Calculated properties

Crystal, Space group, Case, measured, Method, Remark, Result
Ti9InGa2N3, P-3m1, -, -, r²SCAN, -, density of states within about 0.4 eV of the Fermi level 1.059 states/eV per atom
HfTiCN, P4mm, "Zr substitutional on Ti (next to 5 C and 1 N), sublattice concentration 1/12", -, r²SCAN, -, lattice constant a 3.153 Å; lattice constant c 13.45 Å; mean distance from the doped site to its 6 nearest neighbours 2.298 Å; change in volume per atom 1.020 %
CuZnTe2, P3m1, "(11-20) surface, 6.2 Å film", -, PBEsol+D3(BJ), -, work function 5.31 eV
Mn2SnS4, Cmmm, "N substituting for S (5-fold site), 1 in 16", -, HSE, -, calculated widest gap near the Fermi level 1.074 eV; calculated gap between filled and empty levels 0.000 eV
La-Ga-Al compound La5Ga4Al, P4/mmm, "(101) facet, film 14.6 angstroms in thickness", -, HSE, doubtful: it includes the strain energy of another functional's geometry, surface energy 1.12 J/m²
cesium manganese iodide (Cs3MnI5), I4/mcm, "neutral native Cs interstitial, supercell size: 36 atoms", -, DD-RSH-CAM, -, calculated widest gap near the Fermi level 4.566 eV; calculated gap between filled and empty levels 1.037 eV; net spin moment of the cell 21 μB; largest spin moment on one atom 4.778 μB
Co-Ni-Pd compound Co2Ni3Pd3, P2/m, -, -, GGA-PBEsol, -, volume 12.1 Å³ per atom
SrWF5, C2/c, -, -, r²SCAN, -, lattice constant a 9.345 Å; lattice constant b 6.770 Å; lattice constant c 8.032 Å
strontium scandium oxide (Sr2Sc2O5), C2/m, "(001) facet, film 11.1 angstroms in thickness", -, GGA-PBEsol, -, calculated smallest direct gap 3.454 eV
silver copper indium sulfide (Ag2CuInS4), I-4, "neutral Ag vacancy (site 2 of 2), supercell size: 32 atoms", -, r²SCAN-L, -, density of states within about 0.4 eV of the Fermi level 0.724 states/eV per atom
hafnium titanium ruthenium carbide (HfTiRu6C), F-43m, -, -, MACE-MPA-0 (machine-learned potential), -, bulk modulus 249 GPa
Mg-Pt compound Mg4Pt3, R-3m, "(0001) facet, film 7.1 angstroms in thickness", -, GAM, doubtful, density of states within about 0.2 eV of the Fermi level 0.388 states/eV per atom
TeSe2, R-3m, "sheet, 1 layer", -, HSE06+D3, -, calculated band gap 0.87 eV
calcium zirconium phosphide (CaZrP2), R-3m, -, -, r²SCAN, -, density of states within about 0.4 eV of the Fermi level 0.130 states/eV per atom
barium thorium sulfide (Ba2ThS6), P42/nmc, "(100) facet, film 10.9 angstroms in thickness", bulk Ba2ThS6 (P42/nmc): band gap = 2.46 eV (optical measurement), HISS, -, calculated band gap 2.67 eV
α-CaF2, -, "Zr substitutional on Ca, sublattice concentration 1/8", -, TM, -, net spin moment of the cell 2 μB; largest spin moment on one atom 1.327 μB
TiGeO4, Pmc21, "neutral O vacancy (next to 2 Ge and 1 Ti), 24-atom cell, μ_i = μ_i(pure element)", -, MACE-MPA-0 (machine-learned potential), doubtful: it relaxed to a cell whose proportions differ from the given one's by over 8%, defect formation energy 3.42 eV
Ti-Ir-Rh compound Ti3IrRh2, P4/mmm, "Mg substitutional on Ti (next to 4 Ir, 4 Rh and 4 Ti), sublattice concentration 1/12", -, HSE, -, density of states within about 0.4 eV of the Fermi level 0.604 states/eV per atom
NbZr3C2N2, R-3m, -, -, r²SCAN, -, energy of formation -1.45 eV per atom
manganese cobalt germanide (MnCo4Ge6), I-42m, -, -, GGA-PBEsol, -, transverse speed of sound in a polycrystal 3.118 km/s; elastic Debye temperature 427.7 K
Mn3ZnC2, P63/mmc, -, -, HSE12, -, density of states within about 0.4 eV of the Fermi level 0.237 states/eV per atom; spin polarisation near the Fermi level -1.50 %; largest spin moment on one atom 3.000 μB
barium vanadium oxide (Ba2V3O9), P21, -, -, HSE, "doubtful: differences from other cells or methods may come from unequal k-meshes, smearings or other settings", largest spin moment on one atom 0.781 μB
magnesium indium aluminum telluride (MgInAlTe4), I-4, -, -, r²SCAN, -, lattice constant a 6.237 Å; lattice constant c 12.34 Å
Rh-Pd-Al compound Rh4PdAl5, P4/mmm, "(110) facet, film 6.3 angstroms in thickness", -, rev-vdW-DF2, -, calculated band gap 0.00 eV
hafnium titanium nitride (HfTi2N3), P4/nmm, "neutral Hf vacancy, supercell size: 48 atoms", -, HSE12, -, density of states within about 0.4 eV of the Fermi level 0.246 states/eV per atom
VCoSi, R-3m, "(11-20) surface, 7.5 Å film", -, r²SCAN, doubtful, mean distance to the nearest neighbour 2.272 Å; distance between the film's outermost nuclei 5.875 Å; shortest distance between two atoms 2.214 Å
Ta2W3Mo2, C2/m, -, -, HSE, -, density of states within about 0.4 eV of the Fermi level 0.392 states/eV per atom
GaAlAs2, P3m1, "Cd substituting for Ga (site 1 of 3), 1 in 12", -, GGA-PBEsol, -, substitution energy 1.14 eV
InGa3TeSe2S, Pm, -, -, r²SCAN+D3(BJ), -, energy of formation -0.60 eV per atom
Ti2NiAs, P21/m, "(001) surface, 13.1 Å film", -, r²SCAN, -, work function 3.34 eV
Cr2NbSeS5, Cm, -, -, rev-vdW-DF2, -, density of states within about 0.4 eV of the Fermi level 0.540 states/eV per atom; spin polarisation near the Fermi level 31.28 %; largest spin moment on one atom 2.341 μB; energy of mixing from NbCr2Se6 and NbCr2S6 in the C2/m structure -6.811 meV/atom
copper indium gallium oxide (Cu4In3GaO8), P2/m, "N substitutional on O (site 3 of 4), sublattice concentration 1/16", -, r²SCAN, -, net spin moment of the cell 1 μB; largest spin moment on one atom 0.180 μB